{"formula": "PbSiGe2", "sg": "P3m1", "case": "-3% biaxial strain in the (11-20) plane", "xc": "MACE-MPA-0 (machine-learned potential)", "strain energy per atom [meV per atom]": 15.21, "average in-plane stress (tensile positive) [GPa]": -3.136}
{"formula": "RuIr2Co", "sg": "C2/m", "case": "-1.6% biaxial strain in the (001) plane", "xc": "DFT (PBE)", "density of states within about 0.2 eV of the Fermi energy [states/eV per atom]": 1.157, "average electron speed at the Fermi level [10⁵ m/s]": 4.175, "spin polarization around the Fermi energy [%]": -5.40, "highest spin magnetic moment among all atomic sites [μ_B]": 1.163, "strain energy per atom [meV per atom]": 13.47, "average in-plane stress (tensile positive) [GPa]": -10.09}
{"formula": "KLuAg8Sb4", "sg": "C2/m", "xc": "PET-OMAD-S (machine-learned potential)", "atomic volume [Å^3/atom]": 21.4}
{"formula": "B2CS", "sg": "R3m", "case": "at 4.5 GPa", "xc": "DFT (PBEsol)", "remark": "doubtful", "c lattice constant [Å]": 14.53}
{"formula": "Mg2TiSiO6", "sg": "R3", "xc": "DFT (PBE)", "lowest optical phonon frequency at Γ (imaginary shown as negative) [cm⁻¹]": 227.6}
{"formula": "SrZnSn2O6", "sg": "R3", "xc": "DFT (PBEsol)", "lowest optical phonon frequency at Γ (imaginary shown as negative) [cm⁻¹]": 120.9}
{"formula": "GaAlP2", "sg": "R3m", "case": "R3m order with 38% unlike pairs", "xc": "DFT (PBE)", "energy measured from that of the R3m ordering with an unlike-pair fraction of 25% [meV per atom]": 0.543}
{"formula": "Cd3S2Te", "sg": "P3m1", "case": "-3% biaxial strain in the (0001) plane", "xc": "DFT (PBE)", "strain energy per atom [meV per atom]": 14.27, "average in-plane stress (tensile positive) [GPa]": -2.587}
{"formula": "ZnSn2GeO4", "sg": "Cm", "xc": "DFT (PBE)", "average electron effective mass [m_e]": 0.52}
{"formula": "MnRhIn2", "sg": "Fm-3m", "case": "at 3 GPa", "xc": "DFT-LDA", "net magnetization [μB/atom]": 0.86}
{"formula": "Pt3Ni3Al2", "sg": "Pmmm", "case": "+2.4% biaxial strain in the (001) plane, other dimensions held", "xc": "DFT (PBE)", "density of states within about 0.2 eV of the Fermi energy [states/eV per atom]": 0.760, "spin polarization around the Fermi energy [%]": -42.09, "highest spin magnetic moment among all atomic sites [μ_B]": 0.439, "strain energy per atom [meV per atom]": 18.73, "average in-plane stress (tensile positive) [GPa]": 9.086}
{"formula": "NiPt", "sg": "P-6m2", "measured": "NiPt (P4/mmm): formation enthalpy = -19 kJ/mol (298 K, calorimetry)", "xc": "PET-OMat-S (machine-learned potential)", "E_f [eV per atom]": -0.02}
{"formula": "CdZnS2", "sg": "P3m1", "xc": "GW (G0W0@PBE)", "calculated minimum vertical band gap [eV]": 2.246}
{"formula": "cubic perovskite lead metastannate", "sg": "Pm-3m", "measured": "PbSnO3 (Fd-3m): volume = 15.39 Å³/atom (diffraction)", "xc": "revTPSS", "atomic volume [Å^3/atom]": 13.8}
{"formula": "RhPd", "sg": "P4/mmm", "case": "on the lattice of CoPd", "xc": "DFT (PBEsol)", "average nearest-neighbor distance [Å]": 2.618, "⟨dNN⟩ (Rh site, 12-fold coordination) [Å]": 2.622}
{"formula": "SiC", "sg": "P3m1", "measured": "SiC (R3m): volume = 10.36 Å³/atom (diffraction)", "xc": "GFN1-xTB (tight binding)", "remark": "doubtful: it relaxed to a cell whose proportions differ from the given one's by over 8%", "atomic volume [Å^3/atom]": 12.1}